Calculated properties

Compound; Space group; Case; Method; Remark; Result; experiment
1T-PtSe₂; -; -; r2SCAN+rVV10; -; average DOS within approximately ±0.2 eV of the Fermi level 0.140 states/eV per atom; -
rhombohedral Ga₂NP; R3m; uniaxial strain ε = -2% along [1-100]; PET-MAD-S 1.6 (machine-learned potential); -; average volume per atom 15 Å3/atom; -
tetragonal TiGa₂Al; I4/mmm; -; HSE06 hybrid DFT; -; "average DOS within approximately ±0.2 eV of the Fermi level 0.311 states/eV per atom; mean carrier speed at the Fermi energy 6.447 10⁵ m/s; arithmetic mean of the Voigt and Reuss shear moduli 88.38 GPa; E_Hill 210.4 GPa; elastic constant C11 216.6 GPa; elastic constant C12 82.32 GPa"; -
hexagonal Mg₃Au₂Ag₃; P-62m; -; HSE06 hybrid DFT; doubtful: it includes the strain energy of another functional's geometry; formation energy per atom -0.3 eV per atom; -
orthorhombic CsRbAuAs; Ama2; -; DFT (PBEsol); doubtful; electron effective mass m* 0.45 m_0; -
CuAu-ordered CuInS2; P-4m2; -; DFT-LDA; without LO-TO splitting; highest optical phonon frequency at Γ 316 1/cm; CuInS2 (I-42d): highest zone-centre phonon 328 cm⁻¹ (infrared spectroscopy)
SrMg2Sn2; I4/mmm; -; DFT (PBEsol); -; K_0 42 GPa; -
CaCoOS; Cmc21; -; HISS; -; average volume per atom 17 Å3/atom; -